We ran HISS on a neutral ruthenium vacancy (V_Ru) (site 3 of 3) in Al6Ru5 (C2/m) (33-atom cell) and found that its density of states within about 0.4 eV of the Fermi level is 0.307 states/eV per atom.

When Nb2ZrN3 (R32) is calculated with SCAN+rVV10, the density of states within about 0.4 eV of the Fermi level is 0.329 states/eV per atom.

When nitrogen at the oxygen position (N_O) (next to 1 Cu) in CuBa2O3 (Immm) (16.7% N) is calculated with vdW-DF3-opt1, the density of states within about 0.4 eV of the Fermi level is 0.294 states/eV per atom.

When silver at the gold position (Ag_Au) in CuAuBa (P-6m2) (1 in 8) is calculated with HSE06 (remark: doubtful), the density of states within about 0.4 eV of the Fermi level is 0.338 states/eV per atom.

We ran LDA on neutral antisite yttrium on the iridium sublattice (Y_Ir) in Ir4YMg (F-43m) (24-atom cell) and found that its density of states within about 0.4 eV of the Fermi level is 0.735 states/eV per atom.

We ran HSE12s on BiTi2Sc2Sb (I4mm) and found that its density of states within about 0.4 eV of the Fermi level is 0.871 states/eV per atom.

We ran PBEsol on NiCo2Ge2 (Pmma) and found that its density of states within about 0.4 eV of the Fermi level is 0.719 states/eV per atom.

We ran HSE06 on Ag3Mg4Ge (R-3m) and found that its density of states within about 0.4 eV of the Fermi level is 0.239 states/eV per atom.

We ran r2SCAN on manganese at the magnesium position (Mn_Mg) (next to 12 Mg) in AuMg7 (Fm-3m) (1 in 56) (remark: doubtful) and found that its density of states within about 0.4 eV of the Fermi level is 0.446 states/eV per atom and its net spin moment of the cell is 2.057 μB.

We ran r2SCAN+SOC on La4Ba2As3N2 (I4/mmm) and found that its density of states within about 0.4 eV of the Fermi level is 0.253 states/eV per atom.

We ran PBEsol on ZrTi2CrN4 (P4/mmm) and found that its density of states within about 0.4 eV of the Fermi level is 0.428 states/eV per atom, its spin polarisation near the Fermi level is 3.99 % and its largest spin moment on one atom is 2.252 μB.

When lead at the gallium position (Pb_Ga) (12-fold site) in Al8Ga3La3 (Immm) (1 in 9) is calculated with r2SCAN, the density of states within about 0.4 eV of the Fermi level is 0.343 states/eV per atom.

When neutral antisite nitrogen on the carbon sublattice (N_C) in Sc4CN (C2/m) (36-atom cell) is calculated with PBEsol, the density of states within about 0.4 eV of the Fermi level is 0.711 states/eV per atom.

We ran revTPSS on Au2Nb (I4/mmm) and found that its density of states within about 0.4 eV of the Fermi level is 0.692 states/eV per atom.

We ran HSE06 on Ni12WRe2 (I4/m) and found that its density of states within about 0.4 eV of the Fermi level is 0.484 states/eV per atom and its energy of mixing from ReNi4 and WNi4 in the I4/m structure is -2.124 meV/atom.

When Ca3Zn (Pnma) is calculated with LDA, the density of states within about 0.4 eV of the Fermi level is 1.064 states/eV per atom.

We ran optB88-vdW on zinc at the copper position (Zn_Cu) (site 1 of 3) in Sn2Cu9Mg (R-3m) (11.1% Zn) and found that its density of states within about 0.4 eV of the Fermi level is 0.305 states/eV per atom.

When Mn3N2 (I4/mmm) is calculated with PBEsol, the density of states within about 0.4 eV of the Fermi level is 0.647 states/eV per atom and the largest spin moment on one atom is 2.317 μB. As measured, it has an ordered moment of 3.4 μB (for Mn, 11 K, neutron powder diffraction).

When PdNi4S8 (F-43m) is calculated with PBEsol, the density of states within about 0.4 eV of the Fermi level is 0.488 states/eV per atom, the shear modulus (Hill average) is 24.69 GPa, the Young's modulus (Hill average) is 67.60 GPa, the elastic constant C11 is 112.8 GPa, the elastic constant C12 is 72.64 GPa and the elastic constant C44 is 28.37 GPa.

We ran PBEsol on Au (Fm-3m) (remark: doubtful) and found that its density of states within about 0.4 eV of the Fermi level is 0.354 states/eV per atom.

When silicon at the aluminum position (Si_Al) in AlRu4Sc2Mg (P4/mmm) (1 in 4) is calculated with AM05, the density of states within about 0.4 eV of the Fermi level is 0.987 states/eV per atom.

When a neutral native ruthenium interstitial (Ru_i) in In5Ru4La9 (I4/mmm) (36-atom cell) is calculated with PBEsol, the density of states within about 0.4 eV of the Fermi level is 0.759 states/eV per atom.

When neutral antisite aluminum on the silver sublattice (Al_Ag) in Al3AgTi2 (P3m1) (24-atom cell) is calculated with HSE12s, the density of states within about 0.4 eV of the Fermi level is 0.473 states/eV per atom.

We ran optB88-vdW on HfNbN (P4/nmm) and found that its density of states within about 0.4 eV of the Fermi level is 0.511 states/eV per atom.